Simulation summary

Within OFR2, Nb [Fd-3m] is found to have a V/N of 18.4 Å³ per atom. As measured, Nb (Im-3m) has a volume of 17.98 Å³/atom (diffraction).

C40 TaSi2 [P6422] was studied in rSCAN, where its V/N equals 14.4 Å³ per atom. In experiments on it, the volume is 14.47 Å³/atom (diffraction).

Ca2CN2Cl2 [C2/m] was studied in DFT (r2SCAN), where its V/N equals 18.3 Å³ per atom.

RbBC [P63/mmc] was studied in WC, where its V/N equals 12.5 Å³ per atom.

ordered GaTe0.5S0.5 [P63mc] (at 4 GPa) was studied in PET-OMat-S+D3(BJ) (machine-learned potential), where its V/N equals 23.2 Å³ per atom.

Within vdW-DF2, MgZn3O4 [P-4m2] (+3% biaxial strain in the (001) plane) is found to have a V/N of 13.0 Å³ per atom.

Within hybrid DFT (HSE06), BeHg2Zn2Se5 [I-4m2] is found to have a V/N of 24.1 Å³ per atom.

WPt3Zn2 [P4/mmm] was studied in AM05, where its V/N equals 14.3 Å³ per atom.